Calculated properties

PBEsol run on rhombohedral MgInAlO₄ (R3m) (remark: without LO-TO splitting) finished: top zone-centre optical mode = 701 cm^-1
PBEsol run on rhombohedral KGdO₂ (R-3m) (remark: without LO-TO splitting) finished: top zone-centre optical mode = 462 cm^-1
PET-OMAD-S+D3(BJ) (machine-learned potential) run on monoclinic In₂Ga₃P₃As₂ (Cm) (remark: without LO-TO splitting) finished: top zone-centre optical mode = 368 cm^-1
PET-OMat-S (machine-learned potential) run on tetragonal tantalum arsenide (I4₁md), (001) plane strained biaxially by +0.8% (remark: without LO-TO splitting) finished: top zone-centre optical mode = 248 cm^-1; vs expt.: TaAs (I41md): highest zone-centre phonon 261 cm⁻¹ (at room temperature, by polarised Raman scattering, on a single crystal)
PBE run on tetragonal PbZnTe₂ (I4/mcm) (remark: without LO-TO splitting) finished: top zone-centre optical mode = 176 cm^-1
PBEsol run on matlockite (PbFCl) (P4/nmm), -1% biaxial strain in the (100) plane (remark: without LO-TO splitting) finished: top zone-centre optical mode = 290 cm^-1
PET-OMat-S (machine-learned potential) run on VNi5Co4 (P4/mmm) (remark: without LO-TO splitting) finished: top zone-centre optical mode = 242 cm^-1
r²SCAN run on trigonal InGa₃As₂Sb₂ (P3m1) (remark: without LO-TO splitting) finished: top zone-centre optical mode = 246 cm^-1
PBEsol run on rhombohedral HgZnSe₂ (R3m) (remark: without LO-TO splitting) finished: top zone-centre optical mode = 210 cm^-1
PET-OMat-S (machine-learned potential) run on cubic In₄Se₃S (Pm-3m), uniaxially strained by +3% along [111] (remark: without LO-TO splitting) finished: top zone-centre optical mode = 126 cm^-1
r2SCAN+rVV10 run on alpha-tin monoselenide (Pnma), +2.4% shear, axes [001] and [100] (remark: without LO-TO splitting) finished: top zone-centre optical mode = 194 cm^-1
SevenNet-0 (machine-learned potential) run on Sc2InAl3Cu3O12 (Cm) (remark: without LO-TO splitting) finished: top zone-centre optical mode = 654 cm^-1
PET-OMat-S+D3(BJ) (machine-learned potential) run on tetragonal K₅PH₂ (P4/mmm) (remark: without LO-TO splitting) finished: top zone-centre optical mode = 715 cm^-1
GFN1-xTB (tight binding) run on hexagonal WMo₃S₈ (P-6m2), -2.4% biaxial (0001) strain at constant perpendicular cell length (remark: doubtful: it relaxed to a cell whose proportions differ from the given one's by over 8%; without LO-TO splitting) finished: top zone-centre optical mode = 461 cm^-1
SevenNet-0 (machine-learned potential) run on hexagonal FeHI (P6₃/mmc) (remark: not the ground state; doubtful: it relaxed to a cell whose proportions differ from the given one's by over 8%; without LO-TO splitting) finished: top zone-centre optical mode = 3121 cm^-1
PET-OMAD-S (machine-learned potential) run on fluorite magnesium fluoride (Fm-3m) (remark: without LO-TO splitting) finished: top zone-centre optical mode = 394 cm^-1; vs expt.: MgF2 (P42/mnm): highest zone-centre phonon 515 cm⁻¹ (polarized Raman scattering at room temperature)
PBE run on orthorhombic ZnPb (Pmma) (remark: without LO-TO splitting) finished: top zone-centre optical mode = 141 cm^-1
SevenNet-l3i5+D3(BJ) (machine-learned potential) run on zinc-blende aluminium phosphide (remark: without LO-TO splitting) finished: top zone-centre optical mode = 409 cm^-1; vs expt.: zone-centre TO phonon 439 cm⁻¹ (sphalerite, 298 K)
MACE-MPA-0 (machine-learned potential) run on PbMg4SeTe4 (R3m) (remark: without LO-TO splitting) finished: top zone-centre optical mode = 262 cm^-1
PET-OMat-S (machine-learned potential) run on cubic Li₆MnCl₈ (Fm-3m) (remark: without LO-TO splitting) finished: top zone-centre optical mode = 378 cm^-1
PBEsol run on trigonal B₂NP (P3m1) (remark: without LO-TO splitting) finished: top zone-centre optical mode = 964 cm^-1
LDA run on trigonal In₆As₅N (P31m) (remark: without LO-TO splitting) finished: top zone-centre optical mode = 495 cm^-1
PBE+D3(BJ) run on trigonal HfZrSSe₃ (P3m1), (0001) plane strained biaxially by -0.75% (remark: without LO-TO splitting) finished: top zone-centre optical mode = 319 cm^-1
MACE-MPA-0 (machine-learned potential) run on monoclinic Ir₂CoNiSi₄ (Pm) (remark: without LO-TO splitting) finished: top zone-centre optical mode = 450 cm^-1